Relaxed structures from a DFT study of interstitial Mn in HfZrO4 (Cmmm)

They can include metastable forms and reference structures, such as a clean host or a free molecule. Learned potentials proposed many of the starting structures, and made any amorphous part.

A periodic cell (Hf12MnO48Zr12, charge +1, atomic moments summing to 2 μB), relaxed in r2SCAN with forces of up to 0.11 eV/Å left:
73
Lattice="6.855 -6.8707 0 -6.855 -6.8707 0 0 0 -9.7154" pbc="T T T"
O 1.333 -10.292 -9.676
Hf 3.386 -10.291 -9.712
Hf 0.044 -6.908 -9.712
O 2.097 -6.907 -9.676
O -4.762 -7.021 -9.586
O 1.338 -3.296 -9.581
O 0.029 -12.433 -8.074
Zr -0.041 -10.322 -8.074
O -3.204 -8.997 -8.076
O 3.472 -8.989 -8.074
O -0.043 -8.21 -8.074
Zr 3.471 -6.877 -8.074
Zr -3.191 -6.79 -8.075
O -0.044 -5.592 -8.073
O 3.4 -4.765 -8.074
O -3.381 -4.735 -8.073
Zr -0.234 -3.536 -8.071
O -0.223 -1.329 -8.075
Mn 1.715 -1.726 -8.037
O -4.762 -7.027 -6.565
O 1.335 -3.305 -6.561
O 1.333 -10.29 -6.472
O 2.097 -6.908 -6.472
O -1.338 -10.361 -6.428
Hf 3.386 -10.286 -6.434
Hf 0.044 -6.912 -6.435
Hf 6.832 -6.853 -6.436
O -2.039 -6.849 -6.376
O 4.766 -6.838 -6.429
O -1.386 -3.479 -6.374
Hf 3.452 -3.474 -6.437
O 0.069 -5.543 -4.851
O -3.495 -4.785 -4.851
O 0.041 -12.425 -4.831
Zr 0.02 -10.309 -4.826
O -3.419 -9.003 -4.836
O 3.423 -8.999 -4.815
O 0.006 -8.199 -4.815
Zr -3.458 -6.897 -4.832
Zr 3.409 -6.889 -4.825
O 3.388 -4.773 -4.832
Zr 0.034 -3.431 -4.83
O -0.005 -1.325 -4.836
Hf -3.41 -10.321 -3.217
O -1.338 -10.335 -3.216
O 1.357 -10.316 -3.215
O -4.785 -6.91 -3.218
O -2.104 -6.86 -3.216
O 2.072 -6.883 -3.214
O 4.769 -6.863 -3.216
Hf 6.839 -6.877 -3.218
Hf -0.011 -6.847 -3.216
Hf -3.414 -3.48 -3.217
O -1.32 -3.468 -3.215
O 1.361 -3.417 -3.215
O 0.04 -12.423 -1.6
Zr 0.019 -10.304 -1.606
O -3.421 -9.004 -1.595
O 3.425 -9.002 -1.617
O 0.005 -8.197 -1.616
Zr -3.463 -6.902 -1.598
Zr 3.411 -6.895 -1.606
O 0.07 -5.541 -1.581
O -3.495 -4.785 -1.583
O 3.39 -4.775 -1.6
Zr 0.037 -3.425 -1.597
O -0.004 -1.323 -1.594
O -2.04 -6.844 -0.059
O -1.384 -3.483 -0.057
Hf -0.019 -13.715 0.001
O -1.34 -10.36 -0.002
O 4.77 -6.838 -0.003
Hf 3.45 -3.482 0

A periodic cell (Hf12MnO48Zr12, atomic moments summing to 3 μB), relaxed in r2SCAN with forces of up to 0.21 eV/Å left:
73
Lattice="6.855 -6.8707 0 -6.855 -6.8707 0 0 0 -9.7154" pbc="T T T"
O 2.083 -6.858 -9.714
O -3.365 -8.939 -8.18
O -0.046 -8.251 -8.181
O 0.013 -12.443 -8.098
Zr 0.034 -10.363 -8.127
O 3.466 -8.986 -8.126
Zr 3.465 -6.873 -8.125
Zr -3.449 -6.828 -8.129
O 0.018 -5.588 -8.053
O -3.429 -4.746 -8.099
O 3.423 -4.732 -8.054
Zr -0.024 -3.446 -8.125
O -0.029 -1.331 -8.125
O 1.393 -3.234 -6.557
O -1.289 -10.257 -6.49
O 1.369 -10.292 -6.497
Hf 3.451 -10.272 -6.487
Hf -3.322 -10.108 -6.505
Hf -0.094 -7.084 -6.51
O 2.048 -7.076 -6.549
O -4.782 -6.894 -6.497
O -2.127 -6.929 -6.489
O 4.776 -6.861 -6.501
O -1.337 -3.459 -6.501
Hf -0.009 -0.048 -6.486
Mn 1.713 -5.151 -5.982
O 0.019 -12.433 -4.881
Zr 0.051 -10.358 -4.856
Zr 3.448 -6.901 -4.86
Zr -3.467 -6.83 -4.855
O -0.012 -5.6 -4.907
O -3.437 -4.755 -4.88
O 3.45 -4.722 -4.912
Zr -0.004 -3.414 -4.859
O 3.463 -9.016 -4.847
O -3.404 -8.945 -4.821
O -0.014 -8.244 -4.821
O -0.02 -1.301 -4.848
O -1.333 -10.346 -3.259
O -2.084 -6.847 -3.258
Hf -3.413 -10.302 -3.236
O 1.36 -10.32 -3.233
O -4.776 -6.867 -3.232
Hf -0.006 -6.886 -3.24
O 2.075 -6.906 -3.229
O 4.784 -6.855 -3.211
Hf 6.843 -6.873 -3.24
O -1.347 -3.466 -3.212
Hf -3.404 -3.445 -3.239
O 1.366 -3.413 -3.225
O 0.009 -12.422 -1.622
Zr -0.009 -10.314 -1.628
O -3.391 -8.99 -1.623
O 3.434 -8.989 -1.625
O -0.021 -8.202 -1.62
Zr -3.409 -6.872 -1.628
Zr 3.422 -6.874 -1.64
O 0.017 -5.557 -1.634
O -3.425 -4.767 -1.622
O 3.422 -4.761 -1.634
Zr 0.014 -3.441 -1.645
O 0.002 -1.327 -1.625
O -1.34 -10.367 -0.009
O 1.359 -10.319 -0.023
O -4.776 -6.874 -0.023
Hf 0.006 -6.858 -0.012
O 4.778 -6.863 -0.019
O -2.077 -6.82 -0.009
O -1.339 -3.454 -0.019
O 1.353 -3.461 -0.001
Hf 3.429 -3.459 -0.008
Hf -3.418 -3.435 -0.018
Hf 0.002 -0.012 -0.017

A periodic cell (Hf12MnO48Zr12, atomic moments summing to 2.9 μB), relaxed in r2SCAN with forces of up to 0.13 eV/Å left:
73
Lattice="6.855 -6.8707 0 -6.855 -6.8707 0 0 0 -9.7154" pbc="T T T"
O 1.333 -10.323 -9.714
O -4.763 -6.874 -9.714
O 2.098 -6.869 -9.675
O 1.327 -3.448 -9.68
O -0.213 -5.557 -8.168
O 3.627 -4.764 -8.166
O -0.025 -12.417 -8.114
Zr -0.037 -10.306 -8.105
O -3.437 -8.992 -8.102
O 3.472 -9.039 -8.101
O 0.007 -8.203 -8.104
Zr 3.616 -6.967 -8.101
Zr -3.391 -6.888 -8.106
O -3.408 -4.779 -8.114
Zr -0.187 -3.36 -8.102
O -0.048 -1.287 -8.099
Mn 1.708 -5.172 -7.679
Hf -3.393 -10.3 -6.467
O -1.324 -10.291 -6.462
O 1.338 -10.332 -6.499
O -4.767 -6.863 -6.5
O -2.107 -6.903 -6.462
Hf -0.036 -6.891 -6.467
O 2.086 -6.891 -6.516
Hf -6.822 -6.843 -6.473
Hf -3.462 -3.483 -6.472
O 1.342 -3.437 -6.516
O 4.809 -6.878 -6.424
O -1.382 -3.446 -6.425
Zr 0.018 -10.307 -4.856
O 3.393 -8.995 -4.875
Zr -3.448 -6.889 -4.857
Zr 3.412 -6.884 -4.854
Zr 0.015 -3.441 -4.857
O 0.032 -1.329 -4.875
O 0.013 -12.423 -4.85
O -3.439 -8.987 -4.843
O 0.009 -8.209 -4.842
O -0.025 -5.556 -4.842
O -3.442 -4.773 -4.849
O 3.45 -4.77 -4.849
Hf -0.013 -6.875 -3.251
Hf 3.436 -3.452 -3.254
O -1.342 -10.319 -3.244
O 1.355 -10.316 -3.241
O -4.785 -6.878 -3.241
O -2.09 -6.88 -3.245
O 2.071 -6.868 -3.247
O 4.762 -6.902 -3.243
O 1.354 -3.461 -3.248
Hf -3.417 -3.428 -3.246
O -1.338 -3.42 -3.246
Hf -0.013 -0.025 -3.245
O 0.002 -12.428 -1.636
Zr 0.006 -10.325 -1.636
O -3.437 -8.985 -1.647
O 3.379 -8.989 -1.628
O 0.008 -8.212 -1.642
Zr -3.437 -6.871 -1.635
Zr 3.396 -6.869 -1.619
O 0.011 -5.565 -1.617
O -3.431 -4.769 -1.637
O 3.414 -4.759 -1.614
Zr 0.028 -3.455 -1.622
O 0.045 -1.336 -1.629
O 4.81 -6.922 -0.079
O -1.384 -3.403 -0.078
Hf -3.425 -10.263 -0.031
O -1.344 -10.269 -0.031
Hf 3.395 -10.328 -0.026
Hf -6.824 -6.869 -0.025
O -2.087 -6.926 -0.033
Hf -0.005 -6.928 -0.031

A periodic cell (Hf12MnO48Zr12, atomic moments summing to 1 μB), relaxed in r2SCAN with forces of up to 0.13 eV/Å left:
73
Lattice="6.855 -6.8707 0 -6.855 -6.8707 0 0 0 -9.7154" pbc="T T T"
Hf 0.009 -6.89 -9.706
O -2.072 -6.788 -9.69
O 4.765 -6.844 -9.711
O -1.325 -3.5 -9.705
O -3.36 -8.923 -8.178
O 0.021 -12.45 -8.09
Zr 0.053 -10.369 -8.125
O 3.46 -8.966 -8.117
O -0.068 -8.25 -8.136
Zr -3.485 -6.812 -8.113
Zr 3.407 -6.821 -8.09
O -3.45 -4.732 -8.093
O 3.439 -4.697 -8.123
Zr 0.056 -3.465 -8.082
O -0.034 -1.332 -8.124
O 0.236 -5.603 -7.985
O -1.287 -10.317 -6.475
O 1.374 -10.279 -6.49
Hf 3.466 -10.253 -6.489
Hf -3.31 -10.128 -6.528
O 2.029 -7.081 -6.47
O -4.792 -6.901 -6.476
O -2.126 -6.871 -6.49
O 4.751 -6.835 -6.469
Mn 1.638 -5.105 -6.455
O -1.334 -3.448 -6.495
O 1.43 -3.126 -6.494
Hf -0.028 -0.079 -6.478
Hf -0.109 -7.08 -6.44
O 3.182 -4.732 -4.989
O 0.033 -12.46 -4.874
Zr 0.069 -10.385 -4.851
Zr 3.401 -6.872 -4.85
O -3.439 -4.742 -4.877
Zr 0.055 -3.51 -4.901
O 3.457 -8.978 -4.845
O -3.331 -8.944 -4.832
O -0.044 -8.272 -4.787
Zr -3.469 -6.829 -4.845
O 0.028 -5.642 -4.846
O -0.04 -1.341 -4.844
O -1.345 -10.407 -3.276
Hf -3.431 -10.298 -3.262
O 4.763 -6.82 -3.258
O -1.329 -3.49 -3.251
O 1.368 -10.317 -3.223
O -4.777 -6.872 -3.224
Hf -0.004 -6.904 -3.205
O 2.075 -6.899 -3.222
O -2.085 -6.83 -3.246
Hf -3.388 -3.435 -3.241
O 1.361 -3.43 -3.231
Hf -0.011 -0.041 -3.247
O -3.381 -8.975 -1.671
O -0.001 -12.442 -1.626
Zr -0.011 -10.349 -1.63
O 3.479 -8.974 -1.629
O -0.028 -8.217 -1.58
Zr 3.441 -6.861 -1.616
Zr -3.4 -6.845 -1.62
O 0.013 -5.573 -1.607
O -3.419 -4.751 -1.622
O 3.43 -4.752 -1.645
Zr -0.006 -3.457 -1.63
O -0.04 -1.343 -1.623
O -1.328 -10.357 -0.009
Hf -3.414 -10.29 -0.044
O 1.367 -10.324 -0.027
O -4.78 -6.879 -0.028
O 2.082 -6.883 -0.011
Hf -3.392 -3.409 -0.005
O 1.37 -3.428 -0.026
Hf -0.018 -0.022 -0.007

A periodic cell (Hf12MnO48Zr12, charge -1, atomic moments summing to 2 μB), relaxed in r2SCAN with forces of up to 0.21 eV/Å left:
73
Lattice="6.855 -6.8707 0 -6.855 -6.8707 0 0 0 -9.7154" pbc="T T T"
Zr 0.097 -10.203 -8.182
O 3.425 -9.06 -8.211
O -0.036 -12.406 -8.121
O -3.404 -9.028 -8.129
Zr -3.444 -6.956 -8.105
Zr 3.444 -6.909 -8.115
O -0.011 -5.523 -8.138
O 3.461 -4.788 -8.114
Zr 0.083 -3.428 -8.12
O 0.008 -1.304 -8.134
O -0.253 -8.129 -7.958
O -3.332 -4.844 -8.041
Hf -0.022 -13.687 -6.523
Hf -3.355 -10.338 -6.502
O -1.312 -10.307 -6.499
O 1.395 -10.267 -6.516
O -4.802 -6.897 -6.517
O 2.063 -6.891 -6.529
O 4.754 -6.898 -6.488
O -2.134 -6.84 -6.463
Hf -0.044 -6.78 -6.494
Hf -3.394 -3.445 -6.508
O -1.314 -3.385 -6.523
O 1.392 -3.435 -6.494
O 0.016 -12.388 -4.889
Zr 0.018 -10.243 -4.895
O -3.41 -9 -4.891
O 3.459 -8.995 -4.893
O 0.007 -8.14 -4.886
Zr -3.47 -6.884 -4.886
Zr 3.384 -6.895 -4.888
O -0.042 -5.465 -4.884
O -3.427 -4.754 -4.894
O 3.449 -4.789 -4.889
Zr 0.023 -3.361 -4.891
O -0.003 -1.286 -4.893
Hf -0.028 -13.697 -3.26
Hf -3.36 -10.335 -3.278
O -1.315 -10.306 -3.286
O 1.393 -10.275 -3.268
O -4.806 -6.896 -3.26
O -2.131 -6.851 -3.307
O 2.062 -6.884 -3.255
O 4.75 -6.905 -3.292
Hf -0.046 -6.784 -3.275
Hf -3.397 -3.448 -3.279
O -1.313 -3.388 -3.259
O 1.389 -3.43 -3.285
O -0.218 -8.136 -1.806
O -0.045 -12.413 -1.665
Zr -3.454 -6.956 -1.671
Zr 3.429 -6.908 -1.66
O -3.33 -4.847 -1.745
O 3.456 -4.785 -1.667
Zr 0.078 -3.43 -1.657
Zr 0.082 -10.224 -1.609
O 3.435 -9.063 -1.58
O -3.401 -9.028 -1.649
O -0.008 -5.526 -1.631
O 0.011 -1.308 -1.645
Mn 1.912 -8.738 -0.065
Hf -0.009 -13.691 -0.032
O 1.48 -10.692 -0.044
O -1.322 -10.331 -0.031
Hf -0.084 -6.984 -0.022
O -4.777 -6.859 -0.03
O -2.141 -6.878 -0.033
O 4.754 -6.895 -0.033
O 2.031 -6.757 -0.018
Hf -3.246 -3.758 -0.035
O -1.25 -3.458 -0.031
Hf 3.486 -3.515 -0.033
O 1.409 -3.425 -0.031

A periodic cell (Hf12MnO48Zr12, charge -1, atomic moments summing to 2 μB), relaxed in r2SCAN with forces of up to 0.17 eV/Å left:
73
Lattice="6.855 -6.8707 0 -6.855 -6.8707 0 0 0 -9.7154" pbc="T T T"
Hf -3.406 -10.266 -9.713
O -4.748 -6.894 -9.697
O -2.066 -6.87 -9.708
Hf 0.017 -6.876 -9.714
Hf -3.414 -3.437 -9.714
O -1.331 -3.445 -9.711
O 1.354 -3.43 -9.696
Hf 0.015 -0.057 -9.709
O 0.112 -12.436 -8.144
Zr 0.056 -10.263 -8.107
O -3.41 -8.973 -8.087
O 3.444 -9.03 -8.086
O 0.016 -8.152 -8.089
Zr -3.393 -6.868 -8.081
Zr 3.405 -6.918 -8.102
O 0.013 -5.542 -8.09
O -3.411 -4.771 -8.093
O 3.344 -4.747 -8.122
Zr -0.002 -3.442 -8.082
O 0.005 -1.338 -8.072
Mn -1.69 -12.009 -7.314
O -4.713 -6.877 -6.454
O -2.057 -6.868 -6.455
Hf 0.017 -6.87 -6.465
O -1.344 -3.455 -6.459
Hf -3.417 -3.449 -6.468
O 1.313 -3.426 -6.454
O 1.373 -10.325 -6.448
O -1.375 -10.2 -6.408
Hf -6.777 -6.898 -6.425
O 2.087 -6.86 -6.449
O 4.821 -6.941 -6.405
Hf 3.375 -3.382 -6.431
Zr 0.028 -10.336 -4.853
O 3.446 -8.988 -4.854
O 0.018 -8.197 -4.851
O 0.113 -12.441 -4.761
O -3.44 -8.959 -4.797
Zr -3.401 -6.865 -4.828
Zr 3.418 -6.87 -4.838
O 0.008 -5.557 -4.836
O -3.405 -4.759 -4.836
O 3.379 -4.749 -4.798
Zr -0.004 -3.448 -4.833
O 0.031 -1.355 -4.804
Hf -3.409 -10.304 -3.217
O -1.337 -10.326 -3.238
O 1.37 -10.284 -3.239
O -4.748 -6.876 -3.212
O -2.059 -6.875 -3.213
Hf 0.014 -6.902 -3.228
O 2.089 -6.895 -3.231
O 4.791 -6.866 -3.235
O 1.353 -3.451 -3.221
Hf -3.415 -3.422 -3.228
O -1.338 -3.44 -3.211
Hf 0.012 -0.028 -3.211
O 0.016 -12.441 -1.589
Zr 0.027 -10.329 -1.618
O -3.442 -8.97 -1.608
O 3.448 -8.99 -1.617
O 0.01 -8.2 -1.614
Zr -3.423 -6.863 -1.603
Zr 3.438 -6.863 -1.608
O 0.017 -5.556 -1.619
O -3.414 -4.761 -1.619
O 3.442 -4.752 -1.592
Zr 0.031 -3.461 -1.605
O 0.047 -1.356 -1.602
O -1.335 -10.239 -0.059
O 1.387 -10.301 -0.045
O 4.794 -6.95 -0.049
O 2.074 -6.886 -0.039

A periodic cell (Hf12MnO48Zr12, charge -2, atomic moments summing to 1.1 μB), relaxed in r2SCAN with forces of up to 0.15 eV/Å left:
73
Lattice="6.855 -6.8707 0 -6.855 -6.8707 0 0 0 -9.7154" pbc="T T T"
Hf 0.093 -0.107 -9.626
Zr 3.59 -7.036 -8.194
Zr -0.087 -3.205 -8.208
O -0.014 -12.397 -8.097
Zr -0.066 -10.288 -8.103
O 3.273 -9.102 -8.067
O -3.416 -9.045 -8.116
O 0.02 -8.181 -8.12
Zr -3.388 -6.963 -8.095
O 0.026 -5.514 -8.142
O -3.479 -4.851 -8.088
O 3.473 -4.825 -8.133
O 0.482 -1.231 -7.876
O 2.153 -6.887 -6.555
O -1.371 -10.306 -6.479
O 1.312 -10.349 -6.491
O -2.018 -6.902 -6.506
O 4.865 -6.934 -6.51
Hf 0.086 -6.78 -6.547
Hf -3.451 -3.522 -6.483
O 1.335 -3.464 -6.504
Hf 3.369 -3.532 -6.526
O -1.383 -3.379 -6.521
Hf -6.759 -6.775 -6.432
O -4.668 -6.759 -6.425
Zr -0.01 -10.231 -4.878
O -3.417 -9.022 -4.91
O 3.405 -9.032 -4.889
O 0.034 -8.162 -4.91
Zr -3.346 -6.935 -4.87
Zr 3.465 -6.923 -4.931
O 0.025 -5.524 -4.891
O 3.425 -4.801 -4.888
Zr 0.008 -3.381 -4.906
O 0.044 -1.278 -4.862
O 0.057 -12.344 -4.829
O -3.409 -4.807 -4.848
O -1.367 -10.307 -3.268
O 1.339 -10.266 -3.252
O -4.72 -6.926 -3.257
Hf 0.06 -6.854 -3.266
O 2.11 -6.907 -3.332
O 4.808 -6.842 -3.318
Hf -3.428 -3.49 -3.271
O -1.366 -3.479 -3.305
Hf 3.385 -3.466 -3.277
O 1.341 -3.403 -3.292
Hf 0.047 -13.657 -3.23
O -2.023 -6.896 -3.247
Zr 3.457 -6.908 -1.688
O 0.058 -5.566 -1.663
O -3.5 -4.825 -1.675
O 3.389 -4.769 -1.68
O -0.08 -1.291 -1.746
O 0.098 -12.4 -1.614
Zr -0.046 -10.32 -1.645
O -3.411 -9.026 -1.647
O 3.468 -9.042 -1.647
O 0.028 -8.192 -1.647
Zr -3.367 -6.938 -1.636
Zr -0.043 -3.4 -1.615
Mn -1.708 -1.809 -0.381
O 4.867 -6.679 -0.146
O -1.375 -10.307 -0.029
O 1.271 -10.31 -0.014
O -4.692 -6.942 -0.037
O -2.039 -6.889 -0.007
O 2.138 -6.91 -0.027
Hf 0.064 -6.823 -0.018
O -1.474 -3.725 -0.03
Hf -3.565 -3.601 0
O 1.355 -3.464 -0.024
Hf 3.394 -3.531 -0.028

A periodic cell (Hf12MnO48Zr12, charge -2, atomic moments summing to 1.2 μB), relaxed in r2SCAN with forces of up to 0.16 eV/Å left:
73
Lattice="6.855 -6.8707 0 -6.855 -6.8707 0 0 0 -9.7154" pbc="T T T"
Hf -3.403 -10.304 -9.69
O 1.351 -10.331 -9.697
Hf 6.83 -6.864 -9.692
O 2.074 -6.834 -9.69
O -1.347 -10.29 -9.636
O 4.769 -6.877 -9.631
O 0.008 -5.481 -8.165
O -3.439 -4.816 -8.174
O 0.01 -12.379 -8.088
O -3.423 -9.016 -8.056
O 3.458 -9.028 -8.111
O -0.031 -8.141 -8.106
Zr -3.484 -6.938 -8.105
O 3.415 -4.793 -8.088
Zr 0.053 -3.361 -8.105
O -0.013 -1.284 -8.057
Zr 0.032 -10.243 -8.028
Zr 3.39 -6.928 -8.022
O -1.302 -10.327 -6.45
O -4.824 -6.883 -6.486
O -2.172 -6.723 -6.536
Hf -0.08 -6.749 -6.534
Hf -3.353 -3.551 -6.541
O -1.259 -3.58 -6.536
O 1.393 -3.419 -6.485
Hf -0.083 -13.617 -6.425
O 1.424 -10.221 -6.447
O 2.003 -6.949 -6.44
O 4.727 -6.844 -6.449
Hf 3.511 -3.556 -6.425
O 3.866 -9.092 -5.09
O -0.44 -8.082 -5.087
O -3.431 -9.018 -4.868
Zr -3.491 -6.914 -4.88
O 0.023 -5.505 -4.865
O -3.451 -4.804 -4.877
Zr 0.058 -3.392 -4.88
O -0.002 -1.286 -4.867
O 0.026 -12.359 -4.816
O 3.393 -4.818 -4.816
Zr 0.154 -10.036 -4.736
Zr 3.281 -7.138 -4.745
Hf -0.113 -6.928 -3.338
Hf -3.322 -3.392 -3.348
Hf -0.034 -13.689 -3.246
O -1.346 -10.302 -3.239
O -4.807 -6.884 -3.233
O -2.16 -6.921 -3.245
O 4.756 -6.884 -3.231
Hf 3.453 -3.484 -3.248
O -1.273 -3.384 -3.247
O 1.373 -3.421 -3.233
O 1.456 -10.528 -3.072
O 1.976 -6.691 -3.079
Mn 1.706 -8.608 -2.855
O -0.08 -12.431 -1.585
Zr -0.072 -10.317 -1.583
O -3.414 -8.994 -1.603
O 3.369 -8.968 -1.55
Zr -3.45 -6.864 -1.629
Zr 3.495 -6.845 -1.559
O -0.108 -5.53 -1.643
O -3.317 -4.773 -1.643
O 3.493 -4.745 -1.585
Zr 0.016 -3.439 -1.629
O -0.021 -1.308 -1.602
O 0.054 -8.194 -1.527
O -4.808 -6.876 -0.021
O -2.108 -6.911 0.001
Hf -0.015 -6.797 -0.029
Hf -3.42 -3.498 -0.036
O -1.325 -3.386 -0.001
O 1.376 -3.426 -0.022

A periodic cell (Hf12MnO48Zr12, charge +1, atomic moments summing to 3.8 μB), relaxed in r2SCAN with forces of up to 0.19 eV/Å left:
73
Lattice="6.855 -6.8707 0 -6.855 -6.8707 0 0 0 -9.7154" pbc="T T T"
O 2.099 -6.874 -9.695
O 1.34 -3.443 -9.695
O -3.384 -8.953 -8.175
O -0.03 -8.235 -8.176
O 0.025 -12.434 -8.095
Zr 0.023 -10.348 -8.123
O 3.47 -9.003 -8.125
Zr 3.507 -6.917 -8.127
Zr -3.438 -6.84 -8.124
O -3.441 -4.754 -8.095
Zr -0.067 -3.403 -8.126
O -0.033 -1.315 -8.125
O 0.059 -5.564 -8.032
O 3.375 -4.755 -8.029
O -1.313 -10.263 -6.488
O 1.348 -10.279 -6.482
Hf 3.409 -10.297 -6.488
Hf -3.342 -10.101 -6.491
Hf -0.074 -7.085 -6.493
O 2.101 -7.102 -6.484
Hf -6.825 -6.892 -6.488
O -4.764 -6.909 -6.484
O -2.103 -6.926 -6.488
O 4.804 -6.865 -6.49
O -1.365 -3.453 -6.489
O 1.337 -3.217 -6.484
Mn 1.722 -5.159 -6.333
O 0.021 -12.43 -4.877
O 0.068 -5.544 -4.935
O -3.438 -4.758 -4.876
O 3.374 -4.772 -4.935
Zr 0.01 -10.343 -4.848
O -3.386 -8.958 -4.799
O 3.488 -9.014 -4.84
O -0.033 -8.23 -4.801
Zr 3.546 -6.945 -4.832
Zr -3.427 -6.845 -4.849
Zr -0.109 -3.37 -4.831
O -0.046 -1.303 -4.84
O -1.359 -10.368 -3.251
O 2.107 -6.884 -3.282
O -2.057 -6.822 -3.252
O 1.332 -3.437 -3.281
O 1.341 -10.315 -3.237
O -4.757 -6.871 -3.237
O 4.8 -6.866 -3.206
Hf -6.824 -6.845 -3.223
Hf 0.027 -6.846 -3.249
Hf -3.448 -3.471 -3.224
O -1.36 -3.454 -3.205
Hf 3.412 -3.472 -3.247
O 0.018 -12.408 -1.622
Zr -0.027 -10.287 -1.627
O -3.419 -9.015 -1.629
O 3.413 -8.996 -1.627
O 0.002 -8.174 -1.631
Zr -3.39 -6.903 -1.627
Zr 3.398 -6.89 -1.626
O 0.05 -5.538 -1.629
O -3.434 -4.78 -1.622
O 3.39 -4.78 -1.627
Zr 0.042 -3.428 -1.625
O 0.026 -1.321 -1.628
O -1.354 -10.364 -0.003
O 1.344 -10.315 -0.021
Hf -6.835 -6.863 -0.023
O -4.761 -6.876 -0.021
O 4.788 -6.863 -0.032
O -2.062 -6.822 -0.004
Hf 0.019 -6.84 -0.006
Hf -3.435 -3.456 -0.025
O -1.349 -3.454 -0.032
Hf 3.419 -3.478 -0.004

A periodic cell (Hf12MnO48Zr12, charge -1, atomic moments summing to 2.1 μB), relaxed in r2SCAN with forces of up to 0.14 eV/Å left:
73
Lattice="6.855 -6.8707 0 -6.855 -6.8707 0 0 0 -9.7154" pbc="T T T"
O 0.004 -12.453 -8.103
Zr 0.051 -10.369 -8.122
O 3.459 -8.971 -8.116
O -3.349 -8.926 -8.145
O -0.064 -8.261 -8.143
Zr -3.468 -6.819 -8.122
Zr 3.412 -6.815 -8.085
O -0.051 -5.618 -8.135
O -3.421 -4.734 -8.104
O 3.493 -4.701 -8.135
Zr 0.024 -3.499 -8.088
O -0.024 -1.345 -8.117
O -1.273 -10.328 -6.479
O 1.381 -10.307 -6.495
Hf 3.469 -10.25 -6.485
Hf -3.297 -10.167 -6.495
O 1.994 -7.119 -6.534
Hf -0.119 -7.019 -6.493
O -4.797 -6.881 -6.495
O -2.144 -6.861 -6.48
O 4.768 -6.878 -6.485
O -1.332 -3.437 -6.488
O 1.446 -3.191 -6.544
Hf -0.03 -0.068 -6.485
Mn 1.716 -5.152 -6.196
O 0.015 -12.448 -4.872
Zr 0.074 -10.366 -4.856
O 3.451 -8.991 -4.85
Zr -3.489 -6.823 -4.855
Zr 3.376 -6.841 -4.883
O -3.431 -4.742 -4.872
Zr 0.068 -3.48 -4.889
O -0.01 -1.327 -4.851
O -3.362 -8.931 -4.837
O -0.055 -8.259 -4.837
O 0.048 -5.62 -4.838
O 3.386 -4.702 -4.841
O -1.317 -10.356 -3.259
O -2.099 -6.837 -3.257
Hf -3.402 -10.264 -3.236
O 1.379 -10.324 -3.232
O -4.794 -6.862 -3.231
Hf -0.014 -6.926 -3.235
O 2.058 -6.912 -3.207
Hf 6.815 -6.908 -3.248
O 4.765 -6.839 -3.232
O -1.325 -3.481 -3.233
Hf -3.375 -3.412 -3.249
O 1.382 -3.408 -3.206
O -0.003 -12.447 -1.619
Zr 0.011 -10.359 -1.629
O 3.457 -8.968 -1.627
O -3.384 -8.949 -1.629
O -0.032 -8.242 -1.629
Zr -3.427 -6.831 -1.629
Zr 3.429 -6.845 -1.632
O -0.005 -5.585 -1.627
O -3.414 -4.742 -1.62
O 3.445 -4.733 -1.627
Zr 0.01 -3.472 -1.635
O -0.019 -1.349 -1.625
Hf -3.406 -10.271 -0.019
O -1.315 -10.337 -0.014
O 1.376 -10.323 -0.02
O -4.792 -6.868 -0.02
Hf -0.012 -6.917 -0.019
O 2.064 -6.864 -0.004
O 4.762 -6.864 -0.006
O -2.101 -6.848 -0.014
O -1.324 -3.453 -0.007
O 1.376 -3.457 -0.006
Hf -3.387 -3.398 -0.006
Hf -0.029 -0.047 -0.004

A periodic cell (Hf12MnO48Zr12, atomic moments summing to 2.9 μB), relaxed in r2SCAN with forces of up to 0.10 eV/Å left:
73
Lattice="6.855 -6.8707 0 -6.855 -6.8707 0 0 0 -9.7154" pbc="T T T"
O 1.336 -10.307 -9.687
Hf 3.397 -10.302 -9.714
Hf 0.035 -6.894 -9.713
O 2.095 -6.889 -9.687
O 1.33 -3.441 -9.653
O -4.754 -6.901 -9.645
O 0.012 -12.43 -8.079
Zr -0.035 -10.327 -8.079
O -3.218 -9 -8.136
O 3.453 -8.983 -8.087
O -0.024 -8.216 -8.087
Zr 3.47 -6.874 -8.079
Zr -3.23 -6.794 -8.073
O -0.045 -5.603 -8.072
O 3.418 -4.77 -8.076
O -3.382 -4.723 -8.075
Zr -0.186 -3.528 -8.076
O -0.226 -1.332 -8.14
Mn -5.146 -8.579 -7.684
O 1.34 -10.298 -6.474
O -4.765 -6.875 -6.493
O 2.091 -6.9 -6.475
O 1.344 -3.443 -6.495
Hf -3.391 -10.331 -6.443
O -1.321 -10.346 -6.434
Hf 3.396 -10.28 -6.446
O -2.041 -6.881 -6.393
Hf 0.038 -6.918 -6.446
O 4.75 -6.853 -6.434
Hf 6.823 -6.87 -6.443
O -1.381 -3.451 -6.397
O 0.014 -12.424 -4.816
Zr 0.022 -10.326 -4.83
O -3.403 -8.992 -4.825
O 3.417 -8.989 -4.823
O 0.016 -8.21 -4.824
Zr -3.444 -6.877 -4.83
Zr 3.408 -6.873 -4.83
O 0.039 -5.561 -4.849
O -3.462 -4.765 -4.849
O 3.416 -4.773 -4.819
Zr 0.02 -3.449 -4.832
O -0.024 -1.335 -4.819
Hf -3.416 -10.308 -3.226
O -1.338 -10.314 -3.219
O 1.359 -10.315 -3.214
O -4.782 -6.896 -3.219
O -2.092 -6.86 -3.217
Hf -0.013 -6.866 -3.22
O 2.072 -6.883 -3.216
O 4.767 -6.88 -3.219
Hf -3.413 -3.463 -3.219
O -1.334 -3.471 -3.22
O 1.357 -3.428 -3.221
Hf -0.011 -0.016 -3.225
O 0.012 -12.421 -1.615
Zr 0.009 -10.31 -1.61
O -3.437 -9.002 -1.588
O 3.427 -8.993 -1.611
O 0.005 -8.205 -1.61
Zr -3.458 -6.892 -1.592
Zr 3.42 -6.889 -1.609
O 0.049 -5.556 -1.602
O -3.474 -4.773 -1.6
O 3.419 -4.776 -1.621
Zr 0.03 -3.437 -1.595
O 0.012 -1.327 -1.59
O -2.041 -6.84 -0.054
O -1.382 -3.488 -0.053
Hf -0.003 -13.706 -0.004
O -1.34 -10.366 -0.006
O 4.769 -6.832 -0.009
Hf 3.433 -3.497 -0.004
